Computed values

Formula  Symmetry  System  Method  Remark  Result  experiment
lutetium(III) fluoride (LuF3)  P-3m1  -  PBE  doubtful  unit cell dimension a 3.873 Å; lattice parameter c 4.252 Å; mean nearest-neighbor separation 2.204 Å; shortest bond length from Lu to its first coordination sphere 2.126 Å; d_max from Lu to its first coordination shell 2.281 Å  -
PtSn3P2  P1  -  PBEsol  -  unit cell dimension a 5.395 Å; unit cell dimension b 6.043 Å; lattice parameter c 8.847 Å; mass density 7.517 g/cm3; mean nearest-neighbor separation 2.498 Å; shortest bond length from Sn to its first coordination sphere 2.531 Å  -
ordered Fe3Ge0.5Si0.5  P4/mmm  biaxial ε_∥ = -2%, (001) plane  PBE  -  unit cell dimension a 3.545 Å; lattice parameter c 7.413 Å; mass density 7.767 g/cm3; mean nearest-neighbor separation 2.507 Å; shortest bond length from Fe to its first coordination sphere 2.507 Å; d_max from Fe to its first coordination shell 2.589 Å  -
Cu6SeS5  Cm  -  PBEsol  -  unit cell dimension a 6.633 Å; unit cell dimension b 3.718 Å; lattice parameter c 16.24 Å; mass density 5.144 g/cm3; mean nearest-neighbor separation 2.206 Å; angle β between the conventional lattice vectors a and c 90.23 °  -
Na2LiF3  P-3m1  -2% biaxial strain in the (0001) plane  PBE  -  unit cell dimension a 3.108 Å; lattice parameter c 7.937 Å; mass density 2.750 g/cm3; mean nearest-neighbor separation 2.205 Å; shortest bond length from F to its first coordination sphere 2.124 Å; d_max from F to its first coordination shell 2.286 Å  -
Fe3Co3Mg2C2  P4mm  -  PBEsol  -  unit cell dimension a 3.752 Å; lattice parameter c 7.513 Å; mass density 6.548 g/cm3; mean nearest-neighbor separation 2.023 Å; shortest bond length from Co to its first coordination sphere 1.869 Å; d_max from Co to its first coordination shell 1.882 Å  -
HfZr2TaN4  P3m1  biaxial ε_∥ = -1%, (0001) plane  PBE  -  unit cell dimension a 3.089 Å; lattice parameter c 22.20 Å; mass density 10.82 g/cm3; mean nearest-neighbor separation 2.239 Å; shortest bond length from N to its first coordination sphere 2.215 Å; d_max from N to its first coordination shell 2.321 Å  -
Al2AsSb  R3m  -1% biaxial strain in the (11-20) plane  PBE  -  unit cell dimension a 4.206 Å; lattice parameter c 20.55 Å; mass density 3.935 g/cm3; mean nearest-neighbor separation 2.525 Å; shortest bond length from As to its first coordination sphere 2.472 Å; d_max from As to its first coordination shell 2.551 Å  -
Cd6S3SeTe2  P3m1  uniaxial strain ε = +1.5% along [11-20]  PBEsol  -  unit cell dimension a 4.299 Å; lattice parameter c 21.07 Å; mass density 5.379 g/cm3; mean nearest-neighbor separation 2.609 Å; shortest bond length from Se to its first coordination sphere 2.624 Å; d_max from Se to its first coordination shell 2.645 Å  -
Ta2Nb3N5  R-3m  at 10 GPa  PBE  -  unit cell dimension a 3.098 Å; lattice parameter c 37.86 Å; mass density 11.25 g/cm3; mean nearest-neighbor separation 2.179 Å; shortest bond length from Nb to its first coordination sphere 2.194 Å; d_max from Nb to its first coordination shell 2.213 Å  -
zinc metasilicate (ZnSiO3)  Imm2  uniaxial strain ε = -1% along [010]  PBE  -  unit cell dimension a 2.780 Å; unit cell dimension b 10.91 Å; lattice parameter c 5.934 Å; mass density 5.220 g/cm3; mean nearest-neighbor separation 1.848 Å; shortest bond length from Zn to its first coordination sphere 2.004 Å  unstrained ZnSiO3 (ilmenite, R-3): density 5.253 g/cm³ (X-ray density, powder X-ray diffraction)
ordered AlAs0.875Sb0.125  Pm  biaxial ε_∥ = +1%, (001) plane  PBEsol  -  unit cell dimension a 9.767 Å; unit cell dimension b 4.092 Å; lattice parameter c 9.588 Å; mass density 3.741 g/cm3; mean nearest-neighbor separation 2.478 Å; shortest bond length from Sb to its first coordination sphere 2.605 Å  -
wurtzite magnesium monoxide  -  4.5 GPa  PBEsol  -  unit cell dimension a 3.453 Å; lattice parameter c 4.150 Å; mass density 3.124 g/cm3; mean nearest-neighbor separation 1.994 Å; shortest bond length from O to its first coordination sphere 1.994 Å; d_max from O to its first coordination shell 2.075 Å  MgO (Fm-3m) at ambient pressure: density 3.579 g/cm³ (single crystal, 298 K)
tellurium-I  -  4 GPa  PBE+D3(BJ)  -  unit cell dimension a 4.126 Å; lattice parameter c 5.970 Å; mass density 7.221 g/cm3; mean nearest-neighbor separation 2.920 Å; shortest bond length from Te to its first coordination sphere 2.920 Å; d_max from Te to its first coordination shell 2.920 Å  Te (hexagonal-rhombohedral, metallic, P3121) at ambient pressure: density 6.24 g/cm³; Te (trigonal, P3121) at ambient pressure: a = 4.46, c = 5.95 Å
FeB-type TiSi  Pnma  +1% uniaxial strain along [010]  PBEsol  -  unit cell dimension a 6.423 Å; unit cell dimension b 3.659 Å; lattice parameter c 4.958 Å; mass density 4.330 g/cm3; mean nearest-neighbor separation 2.473 Å; shortest bond length from Si to its first coordination sphere 2.401 Å  TiSi (Pnma): a = 6.55, b = 3.64, c = 4.99 Å (published cell of synthetic TiSi, on the paper's own axes); unstrained TiSi (FeB type, Pnma): density 4.34 g/cm³
In2GaAlO6  Cm  uniaxial strain ε = -2% along [010]  PBEsol  -  unit cell dimension a 12.24 Å; unit cell dimension b 3.064 Å; lattice parameter c 6.411 Å; mass density 6.076 g/cm3; mean nearest-neighbor separation 1.928 Å; shortest bond length from In to its first coordination sphere 1.992 Å  -